{"formula": "ScHfN2Cl", "sg": "No. 156", "xc": "r2SCAN+rVV10", "computed smallest valence-to-conduction band separation at the same k-point [eV]": 2.16}
{"formula": "wurtzite-derived CdGeN2", "xc": "hybrid DFT (HSE06)", "computed smallest valence-to-conduction band separation at the same k-point [eV]": 2.26}
{"formula": "Ag2InAlTe4", "sg": "No. 82", "xc": "hybrid DFT (HSE06)", "computed smallest valence-to-conduction band separation at the same k-point [eV]": 1.52}
{"formula": "CsTl2I2Cl", "sg": "No. 139", "xc": "hybrid DFT (HSE06)", "computed smallest valence-to-conduction band separation at the same k-point [eV]": 3.26}
{"formula": "BaAlGeH", "sg": "No. 156", "xc": "DFT (PBE)", "computed smallest valence-to-conduction band separation at the same k-point [eV]": 1.15}
{"formula": "β-quartz BeF2", "xc": "hybrid DFT (HSE06)", "computed smallest valence-to-conduction band separation at the same k-point [eV]": 10.50}
{"formula": "Pb2IF3", "sg": "Cmcm", "xc": "hybrid DFT (HSE06)", "computed smallest valence-to-conduction band separation at the same k-point [eV]": 3.92}
{"formula": "CsYCd3Te5", "sg": "No. 160", "xc": "DFT (r2SCAN)", "computed smallest valence-to-conduction band separation at the same k-point [eV]": 1.59}
{"formula": "MoSBr", "sg": "No. 216", "xc": "hybrid DFT (HSE06)", "computed smallest valence-to-conduction band separation at the same k-point [eV]": 1.83}
{"formula": "BiFeS2Cl", "sg": "No. 62", "xc": "DFT (r2SCAN)", "computed smallest valence-to-conduction band separation at the same k-point [eV]": 0.85}
{"formula": "Fe2O(PO4)", "sg": "No. 2", "xc": "r2SCAN+U", "computed smallest valence-to-conduction band separation at the same k-point [eV]": 0.43}
{"formula": "Sr3BiI3", "sg": "No. 221", "xc": "DFT (PBE)", "computed smallest valence-to-conduction band separation at the same k-point [eV]": 1.29}
{"formula": "MgBrCl", "sg": "No. 156", "xc": "HSE06+D3", "computed smallest valence-to-conduction band separation at the same k-point [eV]": 5.95, "theoretical density [g/cm³]": 3.30, "decomposition energy (negative if stable) [meV per atom]": 11}
{"formula": "NiMnO3", "sg": "No. 63", "xc": "r2SCAN+rVV10", "computed smallest valence-to-conduction band separation at the same k-point [eV]": 0.99, "measured": "NiMnO3 (rhombohedral, R-3): band gap 2.2 eV (nanostructure, UV-visible absorption)"}
{"formula": "RbLiF2", "sg": "No. 122", "xc": "hybrid DFT (HSE06)", "computed smallest valence-to-conduction band separation at the same k-point [eV]": 8.68}
{"formula": "Sr2Ga2B2O5(BO3)2", "sg": "No. 2", "xc": "hybrid DFT (HSE06)", "computed smallest valence-to-conduction band separation at the same k-point [eV]": 6.28}